{"compound": "Cu2AlGaO4", "space_group": "P-3m1, trigonal", "method": "DFT-PBEsol", "volume [Å³/atom]": 10.4}
{"compound": "AlBN2", "space_group": "R3, rhombohedral", "method": "PBE+D3(BJ)", "volume [Å³/atom]": 10.8}
{"compound": "FeAl3O6", "space_group": "Pc", "method": "PBE+U", "volume [Å³/atom]": 9.2}
{"compound": "CsRbPtCl6", "space_group": "F-43m, cubic", "method": "DFT-PBEsol", "volume [Å³/atom]": 28.2}
{"compound": "BaPbF4", "space_group": "R-3m, rhombohedral", "method": "DFT (LDA)", "volume [Å³/atom]": 17.5}
{"compound": "Cd2Hg2SeTe3", "space_group": "Pm, monoclinic", "method": "DFT-PBEsol", "volume [Å³/atom]": 33.0}
{"compound": "Ge2SSe", "space_group": "R-3m", "system": "at 0.5 GPa", "method": "DFT-r2SCAN", "volume [Å³/atom]": 20.6}
{"compound": "PbZnSe2", "space_group": "P-6m2, hexagonal", "method": "rVV10", "volume [Å³/atom]": 31.6}
{"compound": "MoVSe4", "space_group": "Pc, monoclinic", "method": "DFT-PBEsol", "volume [Å³/atom]": 19.7}
{"compound": "HfTiCo3GeSi3", "space_group": "Pm", "method": "MACE-MPA-0 (machine-learned potential)", "remark": "doubtful: it relaxed to a cell whose proportions differ from the given one's by over 8%", "volume [Å³/atom]": 13.6}
{"compound": "MnFePd3Ni3", "space_group": "P-4m2, tetragonal", "method": "DFT-PBEsol", "volume [Å³/atom]": 12.5}
{"compound": "ScZnAlO4", "space_group": "R3m, rhombohedral", "system": "-3.6% biaxial strain in the (0001) plane", "method": "DFT-PBEsol", "volume [Å³/atom]": 10.3}
{"compound": "Li2NbVO6", "space_group": "R3, rhombohedral", "method": "SevenNet-l3i5 (machine-learned potential)", "volume [Å³/atom]": 11.0}
{"compound": "α-PbO2-type SnO2", "space_group": "Pbcn, orthorhombic", "observed": "SnO2 (P42/mnm): volume = 11.92 Å³/atom (diffraction)", "method": "vdW-DF", "volume [Å³/atom]": 13.1}
{"compound": "Zr2Ti2Si3Ge", "space_group": "Pm, monoclinic", "system": "+1.2% biaxial strain in the (100) plane", "method": "PET-OMat-S (machine-learned potential)", "volume [Å³/atom]": 17.0}
{"compound": "MnPt4Ni3", "space_group": "P4mm", "method": "DFT-PBE", "volume [Å³/atom]": 13.7}